Within r²SCAN, sphalerite (zinc monosulfide) (ε_[110] = +2%, uniaxial) is found to have a cell volume per atom of 19.7 Å³ per atom. Experimentally, unstrained ZnS (F-43m) has a volume of 19.09 Å³/atom (diffraction).

SiGe5 [No. 44] was studied in SevenNet-0 (machine-learned potential), where its cell volume per atom equals 23.0 Å³ per atom.